First-principles data

hexagonal Y3Mg3Cu2Ga [P-62m, hexagonal] / r2SCAN / average volume per atom 21.9 Å3/atom
MgMn5Ti(PO4)6 [P1] / r2SCAN+U / average volume per atom 12.4 Å3/atom
tetragonal ScSnO2F [P4mm, tetragonal] / r2SCAN / average volume per atom 14.7 Å3/atom
monoclinic Mo3S7Cl4 [P2_1/c, monoclinic] / r2SCAN+rVV10 / average volume per atom 23.6 Å3/atom [observed: volume 23.80 Å³/atom (diffraction)]
tetragonal Ca2Cu6Ge5 [I4/mmm, tetragonal] / r2SCAN / average volume per atom 16.6 Å3/atom
rhombohedral (CH6N3)(BF4) [R3m, rhombohedral] / r2SCAN+rVV10 / average volume per atom 8.6 Å3/atom [observed: volume 9.73 Å³/atom (diffraction)]
triclinic CrPSe4 [P-1, triclinic] / r2SCAN+rVV10 / average volume per atom 25.1 Å3/atom
monoclinic Ba2La2Ge4O13 [C2/c, monoclinic] / r2SCAN / average volume per atom 15.3 Å3/atom
CaLaY2Co [P4/mmm] / r2SCAN / average volume per atom 31.9 Å3/atom
monoclinic Pt6Cu5P [C2/m, monoclinic] / r2SCAN / average volume per atom 13.4 Å3/atom
tetragonal CaLa2Bi9 [P4/mmm, tetragonal] / r2SCAN+rVV10 / average volume per atom 30.6 Å3/atom
cubic Fr2LiYI6 [Fm-3m, cubic] / r2SCAN+rVV10 / average volume per atom 42.2 Å3/atom
orthorhombic ordered ScGa1.5Al1.5 [Pmmm, orthorhombic] / r2SCAN / average volume per atom 16.8 Å3/atom
orthorhombic La2Ag3Al [Fmmm, orthorhombic] / r2SCAN / average volume per atom 24.5 Å3/atom
monoclinic NpF5 [C2/c, monoclinic] / r2SCAN+rVV10 / average volume per atom 15.6 Å3/atom
tetragonal Ba2CaPd4Sn3 [P-4m2, tetragonal] / r2SCAN / average volume per atom 25.2 Å3/atom